Computed values

| crystal | space group | system | functional | remark | result | expt. |
|---|---|---|---|---|---|---|
| orthorhombic ThSi | No. 62 | - | MS2 | - | ΔHf -0.6 eV/atom | formation enthalpy = -30.6 kcal/mol (298 K) |
| Fe2P-type Pt2Ge | - | - | LDA | - | volume per atom 15 A^3/atom | - |
| chalcopyrite AgAlS2 | I-42d | on the r2SCAN structure | r²SCANh | - | computed direct band gap 3.18 eV | band gap = 3.13 eV (single crystal, room-temperature gap) |
| BeTe | F-43m | - | vdW-DF2 | - | compression modulus 51 GPa | bulk modulus = 66.8 GPa (zinc blende (B3), powder, 300 K) |
| defect stannite HgIn2Te4 | - | - | LDA | of the electrons alone, at long wavelengths | real part of the refractive index 3.63; optical anisotropy Δn 0.0994 | - |
| zircon-type YCrO4 | - | - | rev-vdW-DF2 | - | ΔHf -2.8 eV/atom | - |
| L12 YbIn3 | - | - | PBE0 | - | ΔHf -0.4 eV/atom | - |
| α-Cr2O3 | - | - | BEEF-vdW, with its ensemble's spread | - | ΔHf -2.0 eV/atom | formation enthalpy = -268.8 kcal/mol (298 K) |
| cubic SrF2 | No. 225 | - | PBEsol | - | compression modulus 73 GPa | bulk modulus = 74 GPa |
| monoclinic P2Se5 | No. 14 | - | BLYP | it relaxed far from the starting structure | lattice parameter a 12.286 Å; unit-cell parameter b 37.417 Å; unit-cell edge length c 11.037 Å; unit-cell angle β 115.31 degrees | - |
| C15 YFe2 | Fd-3m | - | optB86b-vdW | - | lattice parameter a 7.182 Å | a = 7.363 Å |
| rock-salt CrN | No. 225 | - | BEEF-vdW | - | compression modulus 232 GPa | bulk modulus = 257 GPa (powder, 300 K, synchrotron X-ray diffraction in a large-volume press) |
| CsCl-type LuPd | - | - | HSE06 | - | lattice parameter a 3.442 Å | a = 3.415 Å (diffraction) |
| cubic LiCu3TiS4 | No. 215 | - | rVV10 | - | lattice parameter a 5.516 Å | a = 5.506 Å (single crystal, 293 K, single-crystal X-ray diffraction) |
| rhombohedral SbI3 | R-3 | - | PBE0 | - | ΔHf -0.4 eV/atom | formation enthalpy = -100.4 kJ/mol (298 K) |
| scheelite LiYF4 | - | - | r2SCAN | without LO-TO splitting | highest optical phonon frequency at Γ 473 1/cm | highest zone-centre phonon = 447 cm⁻¹ (Raman) |
| monoclinic AlCl3 | No. 12 | - | r²SCAN-L | - | volume per atom 23 A^3/atom | volume = 22.09 Å³/atom (diffraction) |
| cotunnite-type SrH2 | No. 62 | - | r2SCAN | - | volume per atom 15 A^3/atom | volume = 14.93 Å³/atom (293 K, diffraction) |
| pyrochlore La2Hf2O7 | Fd-3m | - | PBE+D3 | - | lattice parameter a 10.773 Å | a = 10.77 Å (pyrochlore) |
| pyrochlore Nd2Zr2O7 | - | - | HSE06 | - | highest Γ phonon frequency (with NAC) 762 1/cm | - |
| antifluorite Be2B | No. 225 | - | B3LYP | - | aggregate shear modulus 103 GPa; Young's modulus (isotropic average) 251 GPa; ν_iso 0.218; elastic stiffness constant C11 240 GPa; elastic stiffness constant C12 102 GPa; elastic stiffness constant C13 102 GPa | shear modulus = 123 GPa (ceramic, ultrasonic velocity) |
| orthorhombic Ag2SO4 | - | - | HSE06 | - | lattice parameter a 5.815 Å; unit-cell parameter b 10.936 Å; unit-cell edge length c 12.512 Å | a = 5.796, b = 10.224, c = 12.667 Å (diffraction, on the paper's own axes) |
| monoclinic BeAl6O10 | No. 14 | - | PET-MAD (a learned potential that was trained on r²SCAN), at its own relaxed structure and not DFT's | - | volume per atom 9 A^3/atom | - |
| orthorhombic CsTmCdTe3 | No. 63 | - | B3LYP | - | lattice parameter a 4.587 Å; unit-cell parameter b 17.664 Å; unit-cell edge length c 12.049 Å | a = 4.457, b = 16.824, c = 11.696 Å (293 K, diffraction, on the paper's own axes) |
| fluorite CdF2 | - | on the r2SCAN structure | r²SCAN with independent particles and G0W0's gap, at long wavelengths | - | real part of the refractive index 1.55; optical anisotropy Δn 0.000 | refractive index = 1.576 (fluorite, single crystal, at 589 nm) |
| FeAl2O4 | Fd-3m | - | B3LYP | - | ΔHf -2.9 eV/atom | formation enthalpy = -1995.3 kJ/mol (298 K) |
| cubic USi3 | No. 221 | - | r²SCAN0 | - | ΔHf -0.5 eV/atom | formation enthalpy = -130.6 kJ/mol (298 K) |
| tetragonal Mn3O4 | No. 141 | - | rVV10 | - | ΔHf -1.8 eV/atom | formation enthalpy = -1386 kJ/mol (powder, 298.15 K, solid-state cell emf) |
| α-BaZn2As2 | - | on the r2SCAN structure | r²SCAN with spin-orbit coupling | - | computed bandgap energy 0.5 eV | BaZn2As2 (tetragonal ThCr2Si2-type (beta), I4/mmm): band gap = 0.23 eV (ceramic, four-probe dc conductivity) |
| half-Heusler DyNiSb | - | - | revPBE | 4f levels left out | computed bandgap energy 0.3 eV | band gap = 0.13 eV (quoted experiment) |
| rutile-type NiF2 | - | - | PBEsol | - | longitudinal acoustic velocity (vL) 6.07 km s⁻¹; transverse acoustic velocity 2.93 km s⁻¹; θ_Debye 430 K | longitudinal speed of sound = 6.147 km/s (rutile, 300 K, isotropic Hill average from single-crystal elastic constants, ultrasonic pulse), transverse speed of sound = 3.088 km/s (rutile, 300 K, isotropic Hill average from single-crystal elastic constants, ultrasonic pulse), Debye temperature = 461.9 K (rutile, 300 K, from elastic constants, from Hill average sound velocities at room temperature, ultrasonic pulse) |
| Zn2MoO4(SeO3) | P21 | - | HSE06 | - | lattice parameter a 5.148 Å; unit-cell parameter b 8.523 Å; unit-cell edge length c 7.344 Å; unit-cell angle β 99.25 degrees | - |